{"compound": "In₂GaN₃", "space_group": "P3̄m1, no. 164", "system": "at 15 gigapascals", "method": "r²SCAN", "a [angstrom]": 3.127, "unit cell dimension c [angstrom]": 7.694, "mass density [g cm⁻³]": 8.703, "average nearest-neighbor distance [angstrom]": 2.191, "min. In–1NN distance [angstrom]": 2.250, "longest In–X distance (X = first-shell neighbor) [angstrom]": 2.265}
{"compound": "Nb₃Au₂", "space_group": "I4/mmm, no. 139", "system": "under biaxial strain of +1.2% in the (001) plane", "method": "r²SCAN", "a [angstrom]": 3.443, "unit cell dimension c [angstrom]": 15.12, "mass density [g cm⁻³]": 12.47, "average nearest-neighbor distance [angstrom]": 2.861, "min. Nb–1NN distance [angstrom]": 2.858, "longest Nb–X distance (X = first-shell neighbor) [angstrom]": 3.443, "measured": "unstrained Nb3Au2 (I4/mmm): a = 3.38, c = 15.18 Å (diffraction)"}
{"compound": "In₂Ga₆Se₇S", "space_group": "P3m1, no. 156", "system": "under biaxial strain of +1% in the (0001) plane", "method": "r2SCAN+D3(BJ)", "a [angstrom]": 3.831, "unit cell dimension c [angstrom]": 32.39, "mass density [g cm⁻³]": 4.972, "average nearest-neighbor distance [angstrom]": 2.493, "min. In–1NN distance [angstrom]": 2.600, "longest In–X distance (X = first-shell neighbor) [angstrom]": 2.610}
{"compound": "MgCdZn₂S₄", "space_group": "R3m, no. 160", "method": "r²SCAN", "a [angstrom]": 3.938, "unit cell dimension c [angstrom]": 38.87, "mass density [g cm⁻³]": 3.777, "average nearest-neighbor distance [angstrom]": 2.375, "min. Cd–1NN distance [angstrom]": 2.492, "longest Cd–X distance (X = first-shell neighbor) [angstrom]": 2.536}
{"compound": "CMo₂", "space_group": "P3̄m1, no. 164", "method": "r²SCAN", "a [angstrom]": 3.051, "unit cell dimension c [angstrom]": 4.645, "mass density [g cm⁻³]": 9.042, "average nearest-neighbor distance [angstrom]": 2.112, "Mo–neighbour distance averaged over the 3 closest atoms [angstrom]": 2.112, "measured": "a = 3.002, c = 4.729 Å (Mo2C type, pseudohexagonal), density = 9.06 g/cm³ (Mo2C type, hexagonal, x-ray)"}
{"compound": "Mg3RhGa2", "space_group": "Immm", "system": "+1% uniaxial strain along [100]", "method": "r²SCAN", "a [angstrom]": 3.300, "b-axis length [angstrom]": 4.357, "unit cell dimension c [angstrom]": 14.90, "mass density [g cm⁻³]": 4.886, "average nearest-neighbor distance [angstrom]": 2.646, "min. Rh–1NN distance [angstrom]": 2.525}
{"compound": "IrPTe", "space_group": "Pmn2₁, no. 31", "method": "r²SCAN", "a [angstrom]": 3.852, "b-axis length [angstrom]": 4.947, "unit cell dimension c [angstrom]": 6.070, "mass density [g cm⁻³]": 10.07, "average nearest-neighbor distance [angstrom]": 2.443}
{"compound": "Cd₄ZnTe₅", "space_group": "I4̄m2, no. 119", "method": "HSE", "a [angstrom]": 4.572, "unit cell dimension c [angstrom]": 32.54, "mass density [g cm⁻³]": 5.630, "average nearest-neighbor distance [angstrom]": 2.793}